DFT results

B20 CoSi (P213) / DFT-PBEsol / volume 10.5 Å³/atom
VOF$_{3}$ (vanadium oxytrifluoride) (P2$_{1}$/c, monoclinic), biaxial ε$_{∥}$ = +1.5%, (010) plane / PBE+D3(BJ) / volume 14.2 Å³/atom [observed: unstrained VOF3 (P21/c): volume = 13.02 Å³/atom (183 K, diffraction)]
N3 Nb2 Ti1 (Immm, orthorhombic), ε_[001] = +1%, uniaxial / DFT-PBE / volume 10.4 Å³/atom
delafossite YCuO2 (R-3m), at 1.5 GPa / DFT-PBEsol / volume 14.9 Å³/atom
Mn1 Se2 Zn1 (P3m1, trigonal) / AM05 / volume 24.3 Å³/atom
Br1 Co2 P1 (P$\bar{6}$m2, hexagonal) / DFT-PBE / volume 14.5 Å³/atom
Pt1 Re1 S4 (P2/m, monoclinic) / optB88-vdW / volume 18.7 Å³/atom
Al1 Ge1 N1 Ti1 (P$\bar{6}$m2, hexagonal) / rev-vdW-DF2 / volume 16.4 Å³/atom